## orthorhombic HfZrTi<sub>6</sub>O<sub>16</sub> (Pmmm, orthorhombic)
r2SCAN results
cell volume per atom: 11 Å3/atom

## B2 RuAl (Pm-3m)
PBEsol results
cell volume per atom: 13 Å3/atom
experiment: volume = 13.39 Å³/atom (diffraction)

## monoclinic Sn<sub>3</sub>SiGe<sub>2</sub>O<sub>12</sub> (P2, monoclinic)
SevenNet-0 (machine-learned potential) results
cell volume per atom: 17 Å3/atom

## orthorhombic CdHg<sub>2</sub>Zn<sub>2</sub>Te<sub>5</sub> (Imm2, orthorhombic)
r2SCAN results
cell volume per atom: 33 Å3/atom